Simulation summary

Task: estimate the hybrid DFT (HSE06) result for Zr4Fe2Pt2SbAs3 (C2).
Answer: calculated bandgap energy 1.49 eV

Experimentally, Sn4Au (Aea2) has a volume of 24.84 Å³/atom (diffraction).
Task: estimate the DFT-LDA result for eta-Sn$_4$Au (Ccce).
Answer: mean atomic volume 24.1 Å3/atom

Q: What does revPBE0 give for AgH$_4$C$_2$N$_3$Se$_2$ (P2$_1$/c)?
A: The calculated bandgap energy is 3.92 eV.

Q: What does HISS give for Sc$_4$Sb$_2$PSe (P4/mmm) (lattice parameters set to Sc$_4$As$_2$PSe values)?
A: The calculated bandgap energy is 0.00 eV.

Q: What does DFT-LDA give for Ni$_2$MnAs (P4/mmm)?
A: The density of electronic states g(E) within roughly 0.4 eV on either side of the Fermi level is 0.695 states/eV per atom and the largest local spin magnetic moment μ$_{spin}$ is 2.628 Bohr magnetons.

As measured, Ne (solid, Fm-3m) has a density of 1517 kg/m³ (10 K).
Task: estimate the HSE06+D3 result for Ne (Fm-3m) (remark: doubtful: two programs disagree under rVV10).
Answer: ρ 1.857 g/cm3, mean nearest-neighbour distance 2.944 Å, unit-cell parameter a 4.163 Å and ⟨d⟩ from the Ne site to its 12 NNs 2.944 Å

Q: What does DFT (r2SCAN) give for CrZrSi$_4$C$_6$ (Pmm2)?
A: The density of electronic states g(E) within roughly 0.4 eV on either side of the Fermi level is 0.145 states/eV per atom, the electron spin polarization in an energy window around E$_F$ is 58.86 % and the largest local spin magnetic moment μ$_{spin}$ is 2.114 Bohr magnetons.

Task: estimate the DFT (r2SCAN) result for Pd$_8$Mo (I4/mmm) (-0.75% biaxial strain parallel to (001)) (remark: doubtful: the average over energy may be far from the value at the Fermi level itself, and can even change the other way).
Answer: density of electronic states g(E) within roughly 0.2 eV on either side of the Fermi level 0.788 states/eV per atom

Q: What does rVV10 give for C$_{12}$H$_{12}$N$_2$Po$_2$ (P$\bar{1}$)?
A: The K$_0$ is 13 GPa.

Q: What does DFT (PBEsol) give for NiPt$_2$ (C2/m)?
A: The magnetic moment is 0.35 μ_B/atom.

Q: What does rev-vdW-DF2 give for Pt$_2$Zr$_2$Te$_3$Se$_5$ (Pm)?
A: The mean atomic volume is 25.0 Å3/atom.

Q: What does DFT (r2SCAN) give for Pt$_2$SiSn (Fdd2)?
A: The formation energy from the elements is -0.59 eV per atom.

Task: estimate the HISS result for IrLiGe$_2$O$_6$ (R3).
Answer: mean atomic volume 9.4 Å3/atom

Task: estimate the DFT (r2SCAN) result for indium pyrosilicate (P2$_1$/m).
Answer: ⟨d⟩ from the In site to its 7 NNs 2.277 Å

In experiments on Ni (Fm-3m), the band gap is 0 eV (a metal, no gap).
Q: What does r2SCAN+SOC give for Ni (Fm-3m)?
A: The calculated bandgap energy is 0.00 eV.

Task: estimate the DFT (PBEsol) result for PtGe$_3$SSe$_3$ (Cm).
Answer: lowest ω$_{opt}$(Γ) (< 0 if imaginary) 19.64 cm-1

Task: estimate the rMS-RPBEl result for UPSe (P4/nmm) (+2.4% uniaxial strain along [001], other dimensions held).
Answer: calculated bandgap energy 0.00 eV

Task: estimate the hybrid DFT (HSE06) result for HfZnO$_3$ (R3c).
Answer: formation energy from the elements -2.81 eV per atom

Task: estimate the PBEsol+DMFT result for TaVSiC$_3$ (P3m1).
Answer: calculated bandgap energy 0.00 eV

Q: What does DFT (PBEsol) give for Cu2DySi2 (I4/mmm, #139) (+2% uniaxial strain along [001])?
A: The mean strain normal to the load axis is -0.702 %.

Q: What does hybrid DFT (HSE06) give for ZnPbMg$_2$S$_4$ (P3m1)?
A: The mean atomic volume is 24.5 Å3/atom.

Task: estimate the DFT (r2SCAN) result for Zn$_3$PbSSe$_3$ (Pmm2) (uniaxially strained by +1.5% along [010], zero transverse strain) (remark: doubtful).
Answer: hole effective mass (harmonic mean over directions) 0.747 m_0

Q: What does PBEsol+SOC give for SnPt$_2$U (P6$_3$/mmc) (remark: doubtful)?
A: The magnetic moment is 0.17 μ_B/atom.

Q: What does hybrid DFT (HSE06) give for La$_2$SbTe (Cmme)?
A: The calculated bandgap energy is 0.00 eV.

In experiments on KCl (Fm-3m), the volume is 31.15 Å³/atom (diffraction).
Task: estimate the WC result for rock salt muriate of potash (Fm$\bar{3}$m).
Answer: mean atomic volume 30.7 Å3/atom

Q: What does PET-OMat-S (machine-learned potential) give for MnLaSbO$_6$ (P312)?
A: The mean atomic volume is 13.6 Å3/atom.

Q: What does MS-PBEl give for LuV2 (P6/mmm) (on the lattice of UV2)?
A: The density of electronic states g(E) within roughly 0.2 eV on either side of the Fermi level is 1.173 states/eV per atom and the ⟨v$_F$⟩ is 2.701 10⁵ m/s.

Q: What does DFT (PBEsol) give for PbSrTi2O6 (P4/mmm) (at 4 GPa) (remark: doubtful)?
A: The hole effective mass (harmonic mean over directions) is 1.362 m_0.

Q: What does revTPSS give for SiGe (P3m1)?
A: The calculated minimum direct band gap is 0.735 eV.

Task: estimate the PBEsol+DMFT result for GaFeMnV (F$\bar{4}$3m) (uniaxially strained by +2.4% along [111]).
Answer: largest persistent d-electron local moment in the paramagnet 0.740 Bohr magnetons, max. d-shell μ$_{inst}$ 2.064 Bohr magnetons and mass enhancement m*/m 1.654

Q: What does DFT (r2SCAN) give for RuTlCsH$_6$ (F$\bar{4}$3m)?
A: The ρ is 5.819 g/cm3, the mean nearest-neighbour distance is 1.957 Å, the unit-cell parameter a is 7.975 Å and the average distance from the H site to the atoms in its nearest-neighbour shell is 1.706 Å.

Experimentally, MgV2O4 (Fd-3m) has a volume of 10.66 Å³/atom (diffraction).
Task: estimate the PET-OMat-S (machine-learned potential) result for MgV2O4 (Cmcm) (remark: not the ground state).
Answer: mean atomic volume 10.2 Å3/atom